wurtzite beryllium oxide(112̄0) surface, 8.1 Å thin film by PBE0@PBE → calculated band-gap energy 8.33 eV [measured: bulk BeO (P63mc): band gap 10.6 eV]
HfPbSi₄N₈ (space group R3m) by AM05 → calculated band-gap energy 0.26 eV
Al₂AsP(010) surface (space group Pmc2₁), 20.4 Å thin film by HSE06@PBE → calculated band-gap energy 2.09 eV
Ga3P2As (space group P3m1) by HSE06@PBE → calculated band-gap energy 2.02 eV
Ti3MoCo2 (space group Fmm2), (110) surface, 8.6 Å film by DFT-LDA → calculated band-gap energy 0.00 eV
Hg₃AsSe₃SI (space group P6₃mc), 2D sheet, 3 ML by HSE06@PBE → calculated band-gap energy 1.58 eV
shandite (Ni₃Pb₂S₂) by RPBE → calculated band-gap energy 0.00 eV
InGaSe2 (space group P-3m1), sheet, 2 layers by DFT-LDA → calculated band-gap energy 0.93 eV
rhombohedral bismuth telluride by HSE06 hybrid DFT → calculated band-gap energy 0.78 eV [measured: band gap 0.15 eV (rhombohedral tetradymite, spectroscopy)]
Ba₂ZrTiO₆ (space group P4/mmm) by HSE06 hybrid DFT → calculated band-gap energy 3.70 eV [measured: Ba2ZrTiO6 (alloy, Pm-3m): band gap 3.3 eV (diffuse reflectance)]
PdPtTe2 (space group P-3m1), (11-20) surface, 10.5 Å film by WC → calculated band-gap energy 0.00 eV
Rb₂S₃ (rubidium trisulfide) (space group Cmc2₁), (100)-oriented surface, 11.0 Å thin film by HSE06@PBE → calculated band-gap energy 2.49 eV